Calculated properties

- TiNbIrPt (Pmmm): DFT (r2SCAN) Bader volume averaged over Ti sites 9.4 Å3, Bader volume averaged over Nb sites 13.2 Å3, Bader volume averaged over Ir sites 19.7 Å3, Bader volume averaged over Pt sites 19.8 Å3
- FeTlF6 (P-31c, #163): hybrid DFT (HSE06) calculated band gap 4.5 eV
- N7H5 (P2_1/c, #14): r2SCAN+rVV10 closest N–H contact distance 1.02 Å, shortest N–N distance 1.31 Å
- Y3Co2Pt (P4/mmm): DFT (r2SCAN) spectral reflectance R(λ) at 450 nm 46 %, spectral reflectance R(λ) at 550 nm 49 %, spectral reflectance R(λ) at 633 nm 52 %, spectral reflectance R(λ) at 650 nm 52 %
- SnIrLu (P-62m, #189): DFT (r2SCAN) (remark: metallic, and in good metals electrons carry most of the heat) ratio of bulk modulus to shear modulus 2.68, longitudinal sound velocity 3.91 km s⁻¹, shear wave velocity 1.95 km s⁻¹, Debye sound velocity v_D 2.19 km s⁻¹, Debye temperature (Θ_D) 239 K, minimal lattice thermal conductivity (k_min) 0.59 W/(m·K)
- TiMgO3 (P-1, #2): DFT (r2SCAN) ΔE_f -3.1 eV per atom; vs measured: TiMgO3 (R-3): formation enthalpy = -1570 kJ/mol (298 K, Kubaschewski's thermochemical tables)
- BiInBa2O (P2_1/m, #11): hybrid DFT (HSE06) calculated E_g (direct) 0.59 eV, calculated E_g^SOC 0.34 eV, calculated SOC-corrected minimum direct gap 0.42 eV
- Nb4B3C2 (Cmcm, #63): DFT (r2SCAN) unscreened Drude plasma frequency ħω_p 3.69 eV, minimum unscreened plasma energy over polarizations 2.09 eV, fraction of incident sunlight absorbed by an opaque specimen 41 %, VLT (10 nm film) 14 %, mean imaginary part of the interband dielectric function from 800 to 2500 nm 35
- MnPt3Zn2 (P4/mmm): DFT (r2SCAN) stiffness coefficient c11 313 GPa, stiffness coefficient c12 97.0 GPa, stiffness coefficient c13 166 GPa, stiffness coefficient c33 235 GPa, stiffness coefficient c44 93.3 GPa, stiffness coefficient c66 65.9 GPa
- La4SnCBi (Cmcm, #63): DFT (r2SCAN) DOS at E_F with SOC 0.51 per eV per atom
- Ni3Rb2Se4 (Fmmm, #69): r2SCAN+rVV10 shifted to the HSE06 gap calculated onset energy in excess of the band gap E_g 0.46 eV, direct absorption onset at α = 10 μm⁻¹ 2.55 eV, direct absorption coefficient at 589 nm 0.30 per μm, ideal PCE at 0.5 μm absorber thickness (direct transitions only) 14.6 %
- Au5Cu2La5 (C2/m, #12): DFT (r2SCAN) unscreened Drude plasma frequency ħω_p 3.02 eV, minimum unscreened plasma energy over polarizations 2.42 eV, lowest plasmon frequency 11.68 eV, Q_LSP (−ε′/ε″) at 633 nm 0.78, fraction of incident sunlight absorbed by an opaque specimen 36 %, VLT (10 nm film) 40 %
- CdBeS2 (I-42d): DFT (r2SCAN) elastic shear modulus 35.1 GPa, Young's modulus E 91.4 GPa, Poisson's ratio ν 0.30, density 4.04 g/cm3, bulk modulus 75.8 GPa, elastic anisotropy (universal index) 0.75
- AlZnIrLa (R3m, #160): DFT (r2SCAN) average volume per atom 21 Å^3/atom
- L12 Pt3Mg: DFT (r2SCAN) bulk modulus B_0 205 GPa
- Ga3FeSr (Pm-3m, #221): DFT (r2SCAN) density of states at the Fermi level 0.45 per eV per atom
- Mg3Cu4Ga4 (Immm): DFT (r2SCAN) n(Cu 3d) per atom summed over filled states 9.8, occupied Cu 3d band center relative to the Fermi level -3.56 eV, n(Ga 4s) per atom summed over filled states 1.3, occupied Ga 4s band center relative to the Fermi level -6.54 eV, n(Ga 4p) per atom summed over filled states 2.8, occupied Ga 4p band center relative to the Fermi level -3.50 eV
- Au3RuNb12 (Pmmm, #47): DFT (r2SCAN) interband ε_2 at 3 eV 16, interband ε_2 at 5 eV 9.9
- Cs5As2Cl2 (Cmce, #64): r2SCAN+rVV10 n(Cs 5p) per atom summed over filled states 6.0, centre of gravity of the occupied Cs 5p states with respect to the top of the valence band -9.91 eV, n(As 4s) per atom summed over filled states 1.7, centre of gravity of the occupied As 4s states with respect to the top of the valence band -9.78 eV, n(As 4p) per atom summed over filled states 4.2, centre of gravity of the occupied As 4p states with respect to the top of the valence band -1.60 eV
- Zn2Cu2NbTi2 (C2/m, #12): DFT (r2SCAN) ΔE_f -0.1 eV per atom
- PdSrO3 (C222_1, #20): r2SCAN shifted to the HSE06 gap zero-frequency electronic refractive index 2.59, electronic contribution to the dielectric constant 6.72, optical constant n at 589 nm 2.86, birefringence in the long-wavelength limit 0.219, birefringence (λ = 589 nm) 0.295, direct absorption onset at α = 1 μm⁻¹ 2.67 eV
- Cu2GdCeO2Te2 (P4mm, #99): r2SCAN shifted to the HSE06 gap refractive index for 589 nm light polarised normal to the c axis 2.83, refractive index n in the crystallographic c direction at λ = 589 nm 2.79
- Ru2V2Y (I4/mmm, #139): r2SCAN + spin-orbit coupling μ_orb of V (spins ∥ c) -0.006 Bohr magnetons, orbital moment μ_L of V for spins parallel to the a axis -0.008 Bohr magnetons
- CoInGa2 (Cmcm): DFT (r2SCAN) absolute value of the nuclear quadrupole coupling constant of indium 355 MHz, highest NQR transition frequency for In 56.9 MHz, principal component of the electric field gradient at the gallium site 5.81 ×10²¹ V/m², asymmetry parameter η of the Ga EFG tensor 0.63, absolute value of the nuclear quadrupole coupling constant of gallium 24.0 MHz, highest NQR transition frequency for Ga 12.8 MHz